r2SCAN meta-GGA run on (010)-oriented BeCN2 surface (space group No. 33) finished: VBM depth below vacuum = 6.6 eV
r2SCAN+rVV10 run on ScNi3 (space group Pm-3m) finished: formation energy = -0.4 eV per atom
r2SCAN+U+rVV10 run on CdMnGeO4 (space group Pnma) finished: max. atomic moment = 4.18 Bohr magnetons, net magnetization = 0.00 T, energy change from FM to the most stable non-FM ordering = -8.8 meV per magnetic atom
r2SCAN meta-GGA run on orthorhombic RuB2 finished: total magnetic moment per atom = 0.0 μ_B/atom
r2SCAN+U+rVV10 run on FeCrF7 (space group No. 87) finished: formation energy = -2.6 eV per atom
PBEsol+DMFT at 600 K with a fixed double counting run on MgCo8Ru3 (space group No. 164), double counting: fixed, bands: pbesol, kelvin: 600 finished: proportion of states on the magnetic ions at the poorer edge of the DMFT band gap, defined as 0 if the gap is absent or set by a broad band = 0.00 %
GGA-PBEsol run on (111)-oriented Fe2AlB2 MAB phase surface finished: specific surface energy = 2.1 J m-2
r2SCAN meta-GGA run on marcasite-type CoSe2 finished: average volume per atom = 17 Å³ per atom [measured: CoSe2 (Pa-3): volume 16.76 Å³/atom (diffraction)]